DFT results

Compound; Space group; Method; Theoretical band-gap energy [eV]; lab value
monoclinic Cs2SrFeI5F; Cm, No. 8; r2SCAN+U; 2.67; -
monoclinic FeCN3H6S2; P21/c, No. 14; HSE06; 2.84; -
orthorhombic LaInGa2O6; Pnma, No. 62; r2SCAN; 3.36; -
trigonal GaAl3O6; P-3m1, No. 164; r2SCAN; 3.41; GaAl3O6 (alloy, R-3c): band gap = 7.88 eV (film, XPS energy-loss onset)
hexagonal Ga2TeS; P63mc, No. 186; r2SCAN+rVV10; 1.03; -
Fe2B3; P21/m; r2SCAN; 0.00; -
hexagonal Zn2N; P-6m2, No. 187; r2SCAN; 0.00; -
monoclinic Fe3Ni3P2; C2, No. 5; r2SCAN; 0.00; -